Calculations on YGaN2 [#156] with DFT (LDA) (remark: without LO-TO splitting) yield a highest Γ-point phonon frequency of 651 1/cm.

Calculations on Hf6CN5 [#164] (ε_[1-100] = -0.5%, uniaxial) with DFT-PBEsol yield an average DOS within approximately ±0.4 eV of the Fermi level of 0.270 states/eV per atom, an E_strain of 0.353 meV/atom and a uniaxial stress σ (positive in tension) of -1.958 GPa.

With Stillinger-Weber (force field), we obtain for Zn4SSe2Te [#156] (+1.6% biaxial strain parallel to (0001)) an E_strain of 6.429 meV/atom and a ⟨σ∥⟩ (tension positive) of 2.658 GPa.

Experimentally, In2O3 (Ia-3) has an electronic permittivity of 4.5. Experimentally, In2O3 (cubic, Tl2O3 type, Ia-3) has a refractive index of 2.08 (at 589.3 nm). With DFT-PBEsol, we obtain for corundum-type In2O3 [R-3c] (remark: doubtful) a mean electronic dielectric constant ε∞ of 5.152 and a zero-frequency electronic refractive index (directional average) of 2.270.

With optB88-vdW, we obtain for Mo2CoNiSi2 [R-3m] (+1.5% uniaxial strain along [11-20], other dimensions held) an average DOS within approximately ±0.2 eV of the Fermi level of 0.643 states/eV per atom.

With DFT-r2SCAN, we obtain for MnVP2O8 [#11] a magnetic moment of 0.50 μB per atom.

Calculations on CdZn3Se2Te2 [#6] (at a pressure of 1 GPa) with DFT-r2SCAN yield a lattice parameter a of 5.927 angstrom, a b lattice parameter of 4.200 angstrom, a c lattice constant of 8.504 angstrom, a density of 5.661 g/cm³, an average nearest-neighbor distance of 2.521 angstrom and a d_min(Zn–first shell) of 2.452 angstrom.

With rigid-ion Morse (force field), we obtain for Sr4ZrO6 [R-3c] a single-crystal elastic constant C44 of 42.37 GPa, a Poisson's ratio from the Hill-averaged bulk and shear moduli of 0.304, a longitudinal acoustic velocity (polycrystalline average) of 4.855 km/s, an aggregate shear-wave velocity VS of 2.576 km/s and a Debye temperature from elastic constants of 338.4 K.

With AM05, we obtain for Sc2AlN3 [P-3m1] (+3% uniaxial strain along [1-100]) a lowest q = 0 optical phonon frequency ν_opt (minus sign if imaginary) of 177.9 1/cm.

With DFT-PBEsol, we obtain for Cs2PdI6 [#139] (+1% biaxial strain parallel to (001)) (remark: doubtful) a calculated Eg of 0.27 eV.

Calculations on hexagonal GST-124 (shear strain of +3.6% between the [11-20] and [1-100] directions) with PET-OMAD-S (machine-learned potential) yield an E_strain of 1.929 meV/atom and a τ_shear of 0.601 GPa.

When BiScO3 (C2) at ambient pressure is measured, the volume is 13.73 Å³/atom (diffraction). With DFT-PBEsol, we obtain for BiScO3 (bismuth scandium oxide) [#99] (at a pressure of 5 GPa) an atomic volume of 13.5 Å³/atom.

Calculations on ordered Hf0.5Zr0.5N [#164] with DFT-PBEsol yield an average DOS within approximately ±0.4 eV of the Fermi level of 0.319 states/eV per atom.

With DFT-PBE, we obtain for GaAlN2 [P4/mmm] (-2% uniaxial strain along [001]) an atomic volume of 9.1 Å³/atom.

In the lab, unstrained Sb2O3 (Pccn) shows a volume of 16.50 Å³/atom (diffraction). Calculations on valentinite (antimony sesquioxide) (+0.5% biaxial strain parallel to (010)) with MACE-MPA-0 (machine-learned potential) yield an atomic volume of 19.0 Å³/atom.

Calculations on MnGeO4 [#65] with LAK (remark: not the ground state) yield a harmonic average of the effective mass of holes over crystal directions of 1.592 m_0 and a largest single-site spin moment (m_max) of 2.837 Bohr magnetons.